DFT results

1. Cd5Zr2S4Cl10 [No. 164]: HSE06+D3 energy of formation -1.41 eV per atom
2. CaAuAs [No. 194]: hybrid DFT (HSE06) calculated band gap 0.00 eV
3. KInZrBr6 [No. 146]: r²SCAN+rVV10 energy of formation -1.53 eV per atom
4. YNbCo2Ge2Si2 [Immm]: DFT (r2SCAN) ratio of the highest to the lowest plasma frequency 1.43
5. Ra2HfO4 [No. 139]: hybrid DFT (HSE06) energy of formation -3.09 eV per atom
6. monoclinic Ag2CO3: hybrid DFT (HSE06) net moment 0.00 μB per atom
7. NbS2Cl2 [No. 12]: optB86b-vdW volume 21.6 Å³ per atom [measured: volume = 21.90 Å³/atom (diffraction)]
8. Li2BaAs2 [No. 139]: r²SCAN+rVV10, without spin-orbit coupling, averaged at 300 K mean hole mass 0.47 mₑ